Simulation summary

We ran DFT (PBEsol) on a sheet of GaS and found that its formation energy from the elements is -0.7 eV/atom.

When zinc-blende InP [F-43m] (+2% biaxial strain in the (001) plane) is calculated with GFN1-xTB (tight binding), the ΔE vs. the undeformed cell is 4.997 meV atom⁻¹ and the mean in-plane stress (negative in compression) is 1.500 GPa.

When monoclinic BRbSe$_3$ [P2$_1$/c, No. 14] (+0.8% biaxial strain parallel to (100)) is calculated with r2SCAN meta-GGA, the orientationally averaged effective hole mass (harmonic average) is 1.264 m_e, the ΔE vs. the undeformed cell is 0.449 meV atom⁻¹ and the mean in-plane stress (negative in compression) is 0.345 GPa.

When tetragonal CaF$_2$ [P4$_2$/mnm, No. 136] is calculated with DFT (PBE) (remark: without LO-TO splitting), the highest Γ-point phonon frequency is 413 cm^-1. As measured, CaF2 (fluorite, Fm-3m) has a highest zone-centre phonon of 323 cm⁻¹ (single crystal, 300 K, Raman spectroscopy).

When orthorhombic ordered W$_{0.25}$Mo$_{0.75}$Te$_2$ [Pmm2, No. 25] (+1% [001] uniaxial strain) is calculated with rev-vdW-DF2, the lattice parameter along the a axis is 3.527 Å, the unit-cell parameter b is 14.04 Å, the lattice parameter c is 6.184 Å, the ρ is 8.092 g/cm3, the mean NN distance is 2.733 Å and the smallest first-neighbour distance of molybdenum is 2.731 Å.

When Sn3Ge4C [P3m1] (-2.25% biaxial strain in the (10-10) plane) is calculated with revPBE, the computed E$_{gap}$ is 0.0 eV.

When InSn [P63/mmc] is calculated with DFT (PBE), the lowest optical phonon frequency at Γ (imaginary shown as negative) is 65.73 cm^-1.

When orthorhombic AsBaBrPb [Pmm2, No. 25] is calculated with DFT (PBE), the computed E$_{gap}$ is 0.2 eV.

We ran HSE06 hybrid DFT on orthorhombic ordered PbZr$_{0.5}$Ti$_{0.5}$O$_3$ [Pmm2, No. 25] (+4.5% biaxial strain parallel to (001)) (remark: doubtful: the cells may differ in a second way, such as a distortion that only some of them made, so their differences needn't come from the stated change) and found that its computed direct gap E$_g$,dir is 3.683 eV.

When trigonal HfTe$_2$ [P$\bar{3}$m1, No. 164] is calculated with r2SCAN+rVV10 (remark: without LO-TO splitting), the highest Γ-point phonon frequency is 181 cm^-1.

We ran SevenNet-l3i5 (machine-learned potential) on CrMoN2 [R-3m] (remark: not the ground state; doubtful: it relaxed to a cell whose proportions differ from the given one's by over 8%) and found that its elastic constant C$_{44}$ is 31.46 GPa.

We ran r2SCAN meta-GGA on Zr4WSi5 [R-3m] (at 2 GPa) and found that its dilatation ΔV/V is -1.491 %.

We ran PBEsol+D3(BJ) on tetragonal AgIn [P4/mmm, No. 123] and found that its mean density of states in a window of roughly ±0.2 eV centred on E$_F$ is 0.332 states/eV per atom and its mean Fermi velocity ⟨v$_F$⟩ is 12.44 10⁵ m/s.

When trigonal S$_5$SeZn$_6$ [P3m1, No. 156] is calculated with DFT (PBEsol), the lowest optical phonon frequency at Γ (imaginary shown as negative) is 38.72 cm^-1, the mean clamped-ion dielectric constant is 6.254 and the n$_{avg}$ (long-wavelength limit, mean over directions) is 2.501.

We ran r2SCAN meta-GGA on HfTaCo6Al4 [Pmm2] and found that its magnetic moment per atom is 0.3 μ_B/atom.

We ran DFT (PBE) on jadeite (AlNaO$_6$Si$_2$) [C2/c, No. 15] and found that its volume per atom is 10 Å³/atom. Measurements on AlNaO6Si2 (C2/c) find a volume of 10.04 Å³/atom (194 K, diffraction).

When rhombohedral F$_3$Ni$_2$P$_3$Ti$_2$ [R3, No. 146] is calculated with DFT (PBE), the volume per atom is 18 Å³/atom.

When rhombohedral C$_2$MoSi [R3m, No. 160] (-1.2% biaxial strain parallel to (10$\bar{1}$0)) is calculated with PET-MAD-S 1.6 (machine-learned potential), the ΔE vs. the undeformed cell is 5.064 meV atom⁻¹ and the mean in-plane stress (negative in compression) is -5.672 GPa.

When cubic CaFeH$_6$Mg [F$\bar{4}$3m, No. 216] (+0.75% biaxial strain parallel to (110)) is calculated with DFT (PBEsol) (remark: without LO-TO splitting), the highest Γ-point phonon frequency is 1806 cm^-1.

We ran DFT (PBEsol) on hexagonal Mn$_3$Sn [P6$_3$/mmc, No. 194] (+0.8% biaxial strain parallel to (0001)) and found that its magnetic moment per atom is 1.2 μ_B/atom.

When trigonal Al$_4$CoCu$_3$ [P3m1, No. 156] is calculated with PET-OMat-S (machine-learned potential), the lowest optical phonon frequency at Γ (imaginary shown as negative) is 49.16 cm^-1.

We ran PET-OMat-S (machine-learned potential) on ReSTe [F-43m] and found that its polycrystalline longitudinal elastic wave velocity v$_l$ is 3.827 km/s, its shear sound speed (polycrystalline) is 2.197 km/s and its Debye temperature Θ$_D$ from the average sound velocity is 260.2 K.

When monoclinic Mg$_4$O$_7$Zn$_3$ [C2/m, No. 12] (ordered, space group C2/m, 48% unlike pairs) is calculated with MACE-MPA-0 (machine-learned potential), the formation energy from the elements is -2.2 eV/atom.

When hexagonal Cs$_5$LiTe$_3$ [P$\bar{6}$2m, No. 189] (P = 2 GPa) is calculated with DFT (PBE), the volume per atom is 45 Å³/atom.